DFT (r2SCAN) run on cubic cobalt aluminate (Fd-3m, #227) finished: average volume per atom = 9.5 A^3/atom
DFT (r2SCAN) run on tetragonal Sr7PbBi2O2 (I4/mmm, #139), no spin finished: average volume per atom = 30.0 A^3/atom
r2SCAN+rVV10 run on cubic Sn15VTe16 (Im-3m, #229) finished: average volume per atom = 31.2 A^3/atom
r2SCAN+rVV10 run on monoclinic strontium aluminate (C2, #5) finished: average volume per atom = 13.6 A^3/atom [measured: SrAl2O4 (P21): volume = 13.71 Å³/atom (diffraction)]
DFT (r2SCAN) run on orthorhombic ZrNb2C2 (Immm, #71) finished: average volume per atom = 14.2 A^3/atom
DFT (r2SCAN) run on orthorhombic Ni3Ru2 (Cmcm, #63) finished: average volume per atom = 11.8 A^3/atom
DFT (r2SCAN) run on tetragonal Sr2PtN2 (I4/mmm, #139) finished: average volume per atom = 19.1 A^3/atom
DFT (r2SCAN) run on triclinic Pb15CuZr16O48 (P1, #1) finished: average volume per atom = 14.6 A^3/atom
r2SCAN+rVV10 run on rhombohedral chromium silicon telluride (R-3, #148) finished: average volume per atom = 28.1 A^3/atom
DFT (r2SCAN) run on cubic hafnium monofluoride (Fm-3m, #225) finished: average volume per atom = 14.4 A^3/atom
DFT (r2SCAN) run on LiGe2N3 (Cmc21) finished: average volume per atom = 11.1 A^3/atom
hybrid DFT (HSE06) run on triclinic Sn3WO6 (P-1, #2) finished: average volume per atom = 16.3 A^3/atom
r2SCAN+rVV10 run on rhombohedral Tl4Nb4O13 (R3m, #160) finished: average volume per atom = 14.2 A^3/atom
DFT-PBEsol run on cubic Li2IrAl (F-43m, #216) finished: average volume per atom = 13.0 A^3/atom
DFT (r2SCAN) run on monoclinic BiSc3S6 (P21/m, #11) finished: average volume per atom = 21.0 A^3/atom
DFT (r2SCAN) run on Tb4CuS3 (Cmmm) finished: average volume per atom = 21.8 A^3/atom
DFT (r2SCAN) run on Ta7Nb8TlC16 (P-1) finished: average volume per atom = 11.4 A^3/atom
DFT (r2SCAN) run on M'-yttrium tantalate (P2/c, #13) finished: average volume per atom = 12.3 A^3/atom [measured: volume = 12.21 Å³/atom (diffraction)]
r2SCAN+rVV10 run on orthorhombic SrV2O5 (Pmmn, #59) finished: average volume per atom = 12.9 A^3/atom
DFT (r2SCAN) run on Zr3Rh5 (Cmcm) finished: average volume per atom = 16.4 A^3/atom
r2SCAN+rVV10 run on defect chalcopyrite HgIn2Te4 finished: average volume per atom = 35.1 A^3/atom [measured: volume = 33.81 Å³/atom (diffraction)]
DFT (r2SCAN) run on rhombohedral Sc4Ag3In (R-3m, #166) finished: average volume per atom = 20.6 A^3/atom
DFT (r2SCAN) run on monoclinic Zr4AsTe5 (C2/m, #12) finished: average volume per atom = 27.8 A^3/atom
hybrid DFT (HSE06) run on BaGe4O9 (C2) finished: average volume per atom = 13.1 A^3/atom [measured: BaGe4O9 (P3): volume = 13.17 Å³/atom (diffraction)]